Simulation summary

- CaNbNO2 in P4mm: DD-r²SCANH calculated band gap 3.8 eV [experiment: CaNbNO2 (alloy, Pnma): band gap = 2.0 eV]